First-principles data

| formula | space group | system | method | remark | result | measured |
|---|---|---|---|---|---|---|
| Ga₂Mn | P4/mmm | - | r2SCAN+rVV10 | - | crystal density 6.69 g cm⁻³; energy above the convex hull of competing phases 25 meV/atom; crystal binding energy relative to isolated atoms 3.34 eV per atom; total DOS at the Fermi energy 0.49 per eV per atom | - |
| NdDy3 | P63/mmc | (10-10) surface | r2SCAN+rVV10 | - | surface energy 1.11 J m⁻² | - |
| Sn₂Ni₂Sm | P4/nmm | (111) surface, without spin polarization | r²SCAN | - | surface energy 1.29 J m⁻² | - |
| Hf₃YBN₃ | Pm3̄m | - | r²SCAN | - | crystal density 10.99 g cm⁻³; energy above the convex hull of competing phases 9 meV/atom; crystal binding energy relative to isolated atoms 7.15 eV per atom; total DOS at the Fermi energy 0.16 per eV per atom | - |
| AuAsTe | C2/m | (100) surface | the study of adsorption in HSE06+D4 (starting from r2SCAN+rVV10's structures) | - | adsorption energy of chlorine from HSE06 with the D4 dispersion correction 0.51 eV | - |
| Al₂Ba₃P₄ | Pnma | - | r2SCAN+rVV10 | - | bulk modulus B0 47 GPa | - |
| magnesium orthotitanate (Mg₂TiO₄) | Ima2 | - | r²SCAN | - | crystal density 3.55 g cm⁻³; crystal binding energy relative to isolated atoms 5.92 eV per atom | Mg2TiO4 (cubic, Fd-3m): density = 3.52 g/cm³ |
| Al₆Sr₂O₁₁ | Pnnm | Mg interstitial | the study of a defect (r2SCAN, against HSE06's band edges) | - | E_form (mid-gap Fermi level, growth conditions favoring the defect) -0.01 eV; interstitial formation energy at mid-gap (elemental reference) -0.48 eV | - |
| Ru3Ir | P63/mmc | (0001) surface | RPBE | - | adsorption energy of intact N₂ (RPBE) -0.33 eV | - |
| Cr3Si-type V₃As | - | - | GGA-PBEsol | - | crystal density 7.42 g cm⁻³; energy above the convex hull of competing phases -160 meV/atom; total DOS at the Fermi energy 0.43 per eV per atom | - |
| WAl₆Lu₁₇O₃₆ | P1 | - | HSE | - | calculated E_gap 2.76 eV | - |
| WTe₇S₁₆ | R3̄m | - | HSE06+D3 | - | maximum magnetic moment on an individual atom 1.12 μB; saturation magnetization 0.04 T | - |
| FeBeB | Cmcm | - | r²SCAN | - | ΔHf -0.21 eV per atom | - |
| Hf3O | R-3c | (11-20) surface | r²SCAN | - | work function Φ 3.76 eV | - |
| Fe₃B₄ | Immm | (112) surface, without spin polarization | r²SCAN | - | surface energy 1.84 J m⁻² | - |
| Nd₄O₄S₃ | Amm2 | - | r2SCAN+rVV10 | - | electron band mass 0.45 m0 | - |
| PdZrGe | Pnma | neutral Pd-site vacancy, at the Pd-rich extreme | r²SCAN | - | formation energy 2.14 eV | - |
| Zn₂₄CdHg₇Se₃₂ | Cm | - | HSEsol | - | calculated E_gap 1.67 eV | - |
| GaHf₂Ge | P2₁/m | - | r²SCAN | - | crystal density 11.39 g cm⁻³; energy above the convex hull of competing phases -16 meV/atom; crystal binding energy relative to isolated atoms 5.56 eV per atom; total DOS at the Fermi energy 0.35 per eV per atom | - |
| SnLa₂O₅ | Pnma | - | an estimate of Ce³⁺'s light (r2SCAN+U ΔSCF and a learned potential's force constants, scaled to measurement) | in a strongly distorted host | est. Ce(III) 5d-to-4f transition energy in emission 1.68 eV | - |
| V64ZnSi31C32 | P-6m2 | - | r²SCAN | - | atomic volume 11.2 Å3/atom | - |
| ReBi₁₆Lu₁₅O₄₈ | P1 | (001) surface | r²SCAN | may be polar | surface energy 0.96 J m⁻² | - |
| Ti₇ZrN₈ | Fm3̄m | (100) surface | the study of adsorption in HSE06 (starting from r2SCAN's structures) | - | HSE06 adsorption energy of CO -0.674 eV | - |
| zinc-blende ZnS | - | (110) surface | r2SCAN+rVV10 | - | E_vac − E_CBM (semilocal DFT) 3.62 eV; ionisation potential from a semi-local functional 6.32 eV | electron affinity = 3.8 eV ((110) face, photoemission ionisation energy minus band gap), ionisation energy = 7.5 eV ((110) face, photoemission) |